DFT results

revTPSS gives monoclinic ordered Ta0.6Nb0.4C (C2/m, no. 12) an average DOS within approximately ±0.4 eV of the Fermi level of 0.336 states/eV per atom.

PBE+D3(BJ) predicts that Sb replacing Te in trigonal ordered SnS1.5Te0.5 (P3m1, no. 156) (1 in 4) has an average DOS within approximately ±0.4 eV of the Fermi level of 0.264 states/eV per atom.

SevenNet-0 (machine-learned potential) predicts that orthorhombic TiNbGe4 (F222, no. 22) has a polycrystalline shear modulus in the Voigt-Reuss-Hill approximation of 51.20 GPa and a VRH Young's modulus of 135.7 GPa.

PW91 gives monoclinic ordered Ge0.375Sn0.5Si0.125 (Cm, no. 8) (remark: doubtful: it includes the strain energy of another functional's geometry) an E_f of 0.16 eV per atom.

PET-MAD-S 1.6 (machine-learned potential) gives monoclinic Ge2BiSbTe5 (Cm, no. 8) an average volume per atom of 32.7 Å³ per atom.

PBE gives Al replacing Ca in rhombohedral CaCdF4 (R-3m, no. 166) (1 in 4) a ΔE_sub of 2.68 eV.

HSE06 gives the (010) surface of orthorhombic InBr (Cmcm, no. 63) (12.1 Å film) a calculated direct band gap of 1.942 eV. As measured, bulk InBr (Cmcm) has a smallest direct gap of 2.33 eV (2 K, polarised reflection).

PBE predicts that the (110) surface of cubic Mg2AgZn (Fm-3m, no. 225) (9.4 Å film) has a work function Φ of 3.97 eV.

PET-OMat-S (machine-learned potential) predicts that triclinic ordered Hf0.5Zr0.25Ti0.25O2 (P1, no. 1) has an average volume per atom of 11.5 Å³ per atom.

LDA gives orthorhombic Ag5PS4 (Cmc2_1, no. 36) (remark: doubtful: it includes the strain energy of another functional's geometry) an E_f of -0.12 eV per atom.

PBE predicts that the (100) surface of orthorhombic ZnTeO4 (Pnma, no. 62) (14.6 Å film) has a mean nearest-neighbor separation of 1.912 angstrom, an extent of the slab's atomic coordinates along the surface normal of 13.41 angstrom and a shortest interatomic distance of 1.840 angstrom.

HSE06@PBE gives the (010) surface of Cd3ZnS2Se2 (Cm) (10.4 Å film) a VBM depth below vacuum of 6.42 eV.

PBEsol predicts that tetragonal HfGeO4 (I-4m2, no. 119) has a unit-cell parameter a of 3.811 angstrom, a unit-cell parameter c of 10.11 angstrom, a crystallographic density Dx of 7.125 g/cc, a mean nearest-neighbor separation of 1.928 angstrom and a shortest interatomic distance of 1.891 angstrom.

PET-OMat-S (machine-learned potential) gives rhombohedral B12AsP (R3m, no. 160) an average volume per atom of 9.0 Å³ per atom.

HSE06@PBE predicts that the (11-20) surface of trigonal HfSiC2 (P3m1, no. 156) (5.0 Å film) has a VBM depth below vacuum of 3.99 eV.

HSE06 gives a (010) film of SnSiO4 (about 9 Å thick ({100} on the underlying tetragonal axes)) a calculated direct band gap of 3.761 eV.

PBE predicts that orthorhombic TiAl (Amm2, no. 38) has a calculated band gap of 0.00 eV. In the lab, TiAl (phase not stated) shows a band gap of 0 eV (metallic, no gap).

PBEsol predicts that the (11-20) surface of trigonal SiC2 (P-3m1, no. 164) (8.7 Å film) has a work function Φ of 4.90 eV.

PBEsol gives a neutral Cd-on-Ni antisite in CdNiO2 (R-3m) (28-atom cell) (remark: doubtful) an average DOS within approximately ±0.4 eV of the Fermi level of 0.151 states/eV per atom and a spin polarisation near the Fermi level of -7.44 %.

HSE06 gives the (11-20) surface of rhombohedral ordered Sn0.8Ge0.2Se0.2Te0.8 (R3m, no. 160) (8.8 Å film) a calculated direct band gap of 1.141 eV.

PBE+rVV10L gives a (010)-oriented slab of Ca2AgSi (about 8 Å thick (on the ordered crystal's own axes), with Au for the outermost Ag) an average DOS within approximately ±0.2 eV of the Fermi level of 0.508 states/eV per atom.

r2SCAN gives monoclinic Cu4BiSb3S8 (Pm, no. 6) an average volume per atom of 21.2 Å³ per atom.

PBE predicts that triclinic Hf3SnGe2Si2O16 (P1, no. 1) (remark: doubtful: it includes the strain energy of another functional's geometry) has an enthalpy of mixing ΔH_mix from the C2 end members Sn2GeSiO8 and Hf2GeSiO8 of 13.05 meV per atom.

rev-vdW-DF2 predicts that a freestanding sheet of monoclinic GeSb2SeTe3 (Cm, no. 8) (2 layers) (remark: doubtful) has a work function Φ of 4.72 eV.

PBE+D3 gives monoclinic ordered InSe0.75S0.25 (Cm, no. 8) a conduction-band effective mass of 0.09 m_e.

r2SCAN predicts that a (001)-oriented slab of PtAl (about 7 Å thick) has an average DOS within approximately ±0.2 eV of the Fermi level of 0.292 states/eV per atom.

PBE predicts that a freestanding sheet of In3Ga3Se2STe3 (remark: doubtful) has a conduction band minimum below the vacuum level of 4.41 eV.

PBEsol gives monoclinic Si4CGe3 (Cm, no. 8) an average DOS within approximately ±0.2 eV of the Fermi level of 0.083 states/eV per atom.

PBE gives orthorhombic CrTiS4 (Cmmm, no. 65) an average DOS within approximately ±0.4 eV of the Fermi level of 0.439 states/eV per atom, a spin polarisation near the Fermi level of 66.64 % and a maximum local spin moment of 2.118 μB.

PBE gives the (100) surface of Cu3Ti-type Cu3Sn (4.3 Å film) (remark: doubtful: it includes the strain energy of another functional's geometry) a surface energy γ of 0.68 J/m2.

PBEsol gives Si replacing Ga in GaP (12.5% Si) a unit-cell parameter a of 5.420 angstrom, a mean dopant–neighbour distance over the 4 closest atoms of 2.302 angstrom and a volume change per atom of -1.042 %.

r2SCAN+D4 predicts that tetragonal ordered Mg0.5Zn0.5O (P4/mmm, no. 123) has an average volume per atom of 9.4 Å³ per atom.